We ran rVV10 on Ge1 O4 Sn3 (space group Cm) and found that its calculated smallest direct gap is 1.685 eV.
We ran PBE on an ultrathin sheet of Mo1 S4 W1 and found that its calculated smallest direct gap is 1.816 eV.
We ran r2SCAN on Cl2 F2 Ti1 (space group Cmmm) (+1% biaxial strain in the (010) plane) and found that its calculated smallest direct gap is 1.616 eV.
We ran HSE06@PBE on K1 Sb1 Se2 (space group P2/c) (-3% biaxial strain in the (100) plane) and found that its calculated smallest direct gap is 1.745 eV.
We ran PBE0@PBE on InGa3Te4 (space group P3m1) and found that its calculated smallest direct gap is 1.467 eV.
When Al1 As2 In2 Sb1 (space group I-4m2) (-3% biaxial strain in the (001) plane, other dimensions held) is calculated with PBE0, the calculated smallest direct gap is 1.310 eV.
We ran PBE0@PBE on lithium hexafluoroarsenate(V) (space group R-3) (+1.6% biaxial strain in the (0001) plane, other dimensions held) and found that its calculated smallest direct gap is 8.984 eV.
We ran LDA on GaSbS3 (space group C2/m) and found that its calculated smallest direct gap is 1.465 eV.
Experiment gives unstrained SiO2 (P42/mnm) an optical gap of 8.75 eV (single crystal, 290 K, optical absorption threshold). When β-quartz silicon(IV) oxide (+2% biaxial strain in the (10-10) plane, other dimensions held) is calculated with HSE06@PBE, the calculated smallest direct gap is 7.521 eV.
We ran PBE on high-temperature tetragonal niobyl phosphate and found that its calculated smallest direct gap is 3.513 eV.
When sodium monosulfide (space group P63/mmc) (at 4 GPa) is calculated with PBEsol+D3(BJ), the calculated smallest direct gap is 2.243 eV.
We ran PBEsol on O5 Sn1 W1 (space group Pm) (+0.8% biaxial strain in the (001) plane) and found that its calculated smallest direct gap is 1.055 eV.
We ran HSE06@PBE on an ultrathin sheet of platinum(IV) selenide and found that its calculated smallest direct gap is 2.111 eV.
Experiment gives BeTe (F-43m) a smallest direct gap of 4.2 eV. We ran WC on wurtzite beryllium telluride (space group P63mc) and found that its calculated smallest direct gap is 2.768 eV.
We ran vdW-DF-cx on Ca1 O2 Se1 Sn1 (space group Amm2) (at 10 GPa) and found that its calculated smallest direct gap is 0.904 eV.
We ran HSE06@PBE on Ge1 O6 Si2 (space group C2) (+0.5% biaxial strain in the (001) plane) and found that its calculated smallest direct gap is 6.670 eV.
When Ba2 S6 Sb1 Ta1 (space group R-3) is calculated with PBEsol, the calculated smallest direct gap is 0.675 eV.
Experiment gives unstrained GaP (F-43m) a smallest direct gap of 2.9 eV (0 K). We ran GW (G₀W₀@PBE) on zinc-blende GaP (space group F-43m) (on the lattice of AlP) and found that its calculated smallest direct gap is 2.411 eV.
We ran HSE06@PBE on HfS2 (space group P42/nmc) and found that its calculated smallest direct gap is 1.717 eV.
We ran vdW-DF-C09 on Li1 Na1 Nb2 O6 (space group R3) and found that its calculated smallest direct gap is 2.992 eV.
When Mg1 O8 Sn1 Ta2 (space group Amm2) (on the lattice of MgSnV2O8) is calculated with HSE06, the calculated smallest direct gap is 3.186 eV.
We ran r2SCAN+SOC on Si3As4 (space group P-43m) (on the lattice of Ge3As4) and found that its calculated smallest direct gap is 0.830 eV.
We ran RPBE on marcasite-type ruthenium diarsenide (space group Pnnm) and found that its calculated smallest direct gap is 0.768 eV.
When Co1 Nb1 Pb1 (space group F-43m) (+3% biaxial strain in the (110) plane) is calculated with GW (G₀W₀@PBE), the calculated smallest direct gap is 1.454 eV.
When RuGe (P213) is measured, the band gap is 0.15 eV (B20 cubic, ceramic, electrical resistivity). When B20 RuGe (space group P213) is calculated with GW (G₀W₀@PBE) (remark: doubtful: the step to a band edge, which was taken from another method's bands, may not hold here), the calculated smallest direct gap is 0.450 eV.
When Ga2Al3P5 (space group I-4m2) is calculated with PBEsol, the calculated smallest direct gap is 1.532 eV.
When Al1 In1 O3 (space group R-3) (on the lattice of GaAlO3) is calculated with PBE, the calculated smallest direct gap is 3.267 eV.
When Na2MgZnAs2 (space group P-4m2) is calculated with HSE06@PBE, the calculated smallest direct gap is 1.314 eV.
We ran HSE06@PBE on MgCdSn2O6 (space group R3) (+2% biaxial strain in the (0001) plane) and found that its calculated smallest direct gap is 2.979 eV.
When an ultrathin sheet of cadmium dibromide (on the lattice of CdCl2) is calculated with GLLB-SC, the calculated smallest direct gap is 5.375 eV.
We ran GW (G₀W₀@PBE) on tripotassium phosphide (space group P63/mmc) and found that its calculated smallest direct gap is 0.515 eV.
Measurements on GaTe0.5Se0.5 (alloy, monoclinic, C2/m) find a band gap of 1.8 eV (nanostructure, photoluminescence). When Ga2 Se1 Te1 (space group R3m) is calculated with GW (G₀W₀@PBEsol), the calculated smallest direct gap is 0.623 eV.